Within DFT (PBEsol), the (110) surface plane of Heusler SnPd2Dy (7.1 Å thin film) is found to have a workfunction of 3.61 eV. Within r2SCAN+D3(BJ), an isolated sheet of monoclinic HfSSe (P2_1/m) (2-layer) is found to have a calculated VBM–CBM gap of 1.06 eV. Within DFT (PBEsol), Sb-site Sn in trigonal InAuNi2Sb (P3m1) (1 out of 6) is found to have a density of states within about 0.4 eV of the Fermi energy of 0.448 states/eV per atom. A neutral Mn vacancy defect (next to 4 Co and 8 Ni) in tetragonal Ni5CoMn2 (P4/mmm) (32-atom supercell) was studied in DFT (r2SCAN), where its density of states within about 0.4 eV of the Fermi energy equals 0.694 states/eV per atom, its spin polarization near the Fermi level equals -45.43 %, its total magnetic moment per cell equals 46.14 μB and its maximum local spin moment equals 3.703 μB. A neutral Ca vacancy defect in tetragonal Rh2CaGe2 (I4/mmm) (25-atom supercell) was studied in DFT (r2SCAN), where its average outward movement of the atoms coordinating the defect site equals -0.001 Å and its largest host-atom relaxation distance equals 0.052 Å. Within hybrid DFT (HSE06), orthorhombic Cu2LiKCl4 (I222) is found to have a calculated E_g (direct) of 4.544 eV. Within DFT (r2SCAN), a neutral C vacancy defect (site 1 of 2) in hexagonal Zr4C3P (P6_3/mmc) (48-atom supercell) is found to have an average outward movement of the atoms coordinating the defect site of 0.119 Å and a largest host-atom relaxation distance of 0.120 Å. Neutral antisite Sb on the P sublattice in orthorhombic Ga2In2PSb3 (Amm2) (relative to the pure elements, supercell of 32 atoms) was studied in DFT (PBEsol), where its E_f equals 0.00 eV. Within PET-OMat-S+D3(BJ) (machine-learned potential), an isolated sheet of monoclinic Ga6Te3SeS2 (Cm) (1-layer slab) is found to have a heat of formation of -0.39 eV per atom. Nb-site W in trigonal NbTaN (P-3m1) (1 out of 8) was studied in r2SCAN-L (remark: doubtful: it includes the strain energy of another functional's geometry), where its substitution energy equals 1.46 eV. Within WC, the (11-20) surface plane of rhombohedral Ga2NAs (R3m) (3.6 Å thin film) is found to have an electron affinity of 3.17 eV. AgAuLiPO4 (I-4) was studied in DFT (PBEsol), where its highest zone-center phonon frequency of the computed cell equals 944.2 cm⁻¹. Ni-site Pt (site 3 of 3) in trigonal Ni5Pd (P-3m1) (20% Pt-doped) was studied in DFT (PBEsol), where its a equals 2.608 Å, its unit cell dimension c equals 12.39 Å, its mean dopant–neighbour distance over the 12 closest atoms equals 2.667 Å and its relative change in volume per atom equals 8.205 %. The (110) surface of LaYPt2 (Amm2) (10.2 Å film) was studied in r2SCAN+SOC, where its density of states within about 0.2 eV of the Fermi energy equals 0.763 states/eV per atom. Within DFT (PBEsol), trigonal In3Al2ScN6 (P31m) (remark: doubtful) is found to have an average high-frequency dielectric constant of 6.448 and an orientationally averaged refractive index in the long-wavelength limit of 2.539. gaspéite (nickel(II) carbonate) was studied in PBEsol+U (remark: not the ground state), where its maximum local spin moment equals 1.752 μB. Measurements on it find an ordered moment of 1.9 μB (for Ni, at 4.5 K, by neutron diffraction, on a powder).